## CuMnF4 (space group P-1)
r2SCAN results
average volume per atom: 12.1 Å³ per atom

## Ca$_{2}$O$_{6}$ReTi (space group No. 11)
r2SCAN results
average volume per atom: 11.4 Å³ per atom

## monoclinic FeO$_{6}$Sr$_{2}$W
r2SCAN+U results
average volume per atom: 12.7 Å³ per atom
experiment: volume 12.57 Å³/atom (diffraction)

## PaPtZn (space group No. 194)
r2SCAN results
ΔE$_{f}$: -0.79 eV atom⁻¹

## AlTaO4 (space group I41md)
HSE06 results
theoretical E$_{g}$ (direct): 4.35 eV
theoretical energy gap including spin-orbit interaction: 4.34 eV
theoretical density: 7.32 g/cm3
energy above the lowest-energy combination of other phases: 51 meV/atom
experiment: AlTaO4 (alumotantite, Pbcn): density 7.47 g/cm³

## AsRhTi (space group No. 62)
PBE results
ΔE$_{f}$: -0.88 eV atom⁻¹

## β-O$_{4}$SnW
r2SCANh results
average volume per atom: 16.6 Å³ per atom
experiment: O4SnW (Pnna): volume 13.65 Å³/atom (diffraction)

## Li8ZrO6 (space group R-3)
HSE06 results
theoretical bandgap energy: 6.65 eV